Computed values

## SnSSe, two-dimensional crystal
LDA (VWN) results
computed direct gap E_g,dir: 0.853 eV

## Na3SbO3 in I-43m, P = 6 GPa
PBE+D3(BJ) results
computed direct gap E_g,dir: 3.109 eV

## ordered Sn0.5Ge0.5Se0.5Te0.5 in Pm
HSE06@PBE results
computed direct gap E_g,dir: 0.984 eV

## HfSn2S4Se2, two-dimensional crystal
DFT (PBE) results
computed direct gap E_g,dir: 1.213 eV

## AlN in F-43m, +1.6% (110) biaxial strain, out-of-plane dimension fixed
HSE06@PBE results
computed direct gap E_g,dir: 4.958 eV
expt.: AlN (F-43m): smallest direct gap 5.93 eV (film, spectroscopic ellipsometry)

## ordered In0.25Ga0.75Se0.75S0.25 in P3m1, +1.5% (0001) biaxial strain
PBE0@PBE results
computed direct gap E_g,dir: 1.668 eV

## ZnCl2 in R-3m, P = 1 GPa
GW (G0W0@PBEsol) results
computed direct gap E_g,dir: 6.367 eV

## Na2TaNbO6 in R-3
HSE03 results
computed direct gap E_g,dir: 3.458 eV